AgSnSe₂ [R3̄m, #166], Pb incorporated on the Sn sublattice, dopant: Pb, 25% by DFT-PBE → lattice parameter a 4.094 angstrom, length of lattice vector c 19.75 angstrom, ⟨dNN⟩ (dopant site, 6-fold coordination) 2.982 angstrom, relative change in mean atomic volume 1.309 %
InGa₂As₃(010) surface [Imm2, #44], t_film = 18.7 Å by PBE+D3 (remark: doubtful: it includes the strain energy of another functional's geometry) → surface energy 0.77 J/m^2
Si(110) surface, slab thickness 7.7 Å, H-passivated by DFT-PBEsol → E_vac − E_VBM 4.73 eV
MoP [P-6m2], (11-20) surface, 8.0 Å film by PET-OMAD-S (machine-learned potential) → surface energy 2.56 J/m^2
Na₅ReO₆ [C2/m, #12], neutral O vacancy (site 2 of 2), supercell of 36 atoms by DFT-PBE → total spin moment per cell 1.999 μB, highest spin magnetic moment among all atomic sites 0.759 μB
AlSb(110) surface, t_film = 8.7 Å by DFT-PBEsol → E_vac − E_VBM 4.89 eV; vs measured: ionisation energy 5.22 eV ((110) face)
lacunar spinel GaTa₄Se₈(001) surface, t_film = 15.5 Å by r2SCAN+rVV10 → work function Φ 4.73 eV
Pb5S4Te [R-3m] by PET-OMat-S (machine-learned potential) → V/N 28.6 Å³/atom
TiCrSe₂(112̄0) surface [P3̄m1, #164], t_film = 3.6 Å by DFT-PBEsol → magnetic moment 0.93 μ_B/atom
YScTaNbO₈ [P2, #3] by DFT-r2SCAN → me* 2.25 m_0
ferroelectric LiNbO₃ [R3c, #161] by DFT-PBEsol → V/N 10.5 Å³/atom; vs measured: volume 10.62 Å³/atom (293 K, diffraction)
GeBi₂Te₄, Ti incorporated on the Bi sublattice (site 2 of 2) in a sheet, 1/8 substitution by DFT-PBEsol → substitution energy E_sub -0.71 eV